PBE run on NiPtCo₂Fe₂ (#99), (001) biaxial strain, ε = +1.2% finished: lattice constant a = 2.904 Å, lattice constant c = 8.687 Å, density = 10.96 g/cm³, mean distance to the nearest neighbour = 2.463 Å, shortest distance from Fe to its first shell of neighbours = 2.404 Å, longest distance from Fe to its first shell of neighbours = 2.497 Å
PBE run on hcp zinc metal, -1% uniaxial strain parallel to [0001] finished: mean transverse strain = 0.062 %
PBE+U run on CrVBeO₄ (#14) finished: magnetic moment = 0.00 μB/atom
PBEsol+D3 run on scheelite-type KO₄I finished: formation energy = -0.71 eV/atom [expt.: formation enthalpy = -467.23 kJ/mol, or -0.80709 eV/atom (298 K)]
PET-OMat-S (machine-learned potential) run on NiPtSi (#216) finished: volume = 14.7 Å³/atom
PBEsol run on LuScO₃ (#156) finished: volume = 11.7 Å³/atom
r2SCAN run on MoHfN₂ (#174) (remark: doubtful: it includes the strain energy of another functional's geometry) finished: formation energy = -1.32 eV/atom
PBE0 run on half-Heusler FeTaSb finished: calculated band gap = 2.31 eV [expt.: band gap = 0.53 eV (room-temperature FTIR reflectance)]
PBEsol run on NbYLi₄O₆ (#5) finished: hole mass (harmonic mean over directions) = 1.764 m_e
r2SCAN run on Sn₃MgO₄ (#38) finished: electron effective mass = 0.30 m_e
SevenNet-l3i5+D3(BJ) (machine-learned potential) run on GaSc₄N₅ (#166) finished: lowest optical phonon at the zone centre (negative if imaginary) = 81.28 cm⁻¹
PBE run on GeSi₂O₆ (#21), -1% uniaxial strain parallel to [100] finished: volume = 15.1 Å³/atom
WC run on WMoHf₂Si₈ (#21) finished: density of states within about 0.4 eV of the Fermi level = 0.299 states/eV per atom
HSE06@PBE run on HfZr3S8 (I-42m) finished: calculated band gap = 2.05 eV
PET-OMat-S (machine-learned potential) run on WMo2 (Fmmm), -2% uniaxial strain along [001] finished: volume = 15.8 Å³/atom
MS2 run on ZnLi (#123) finished: volume = 13.8 Å³/atom [expt.: ZnLi (Fd-3m): volume = 15.14 Å³/atom (diffraction)]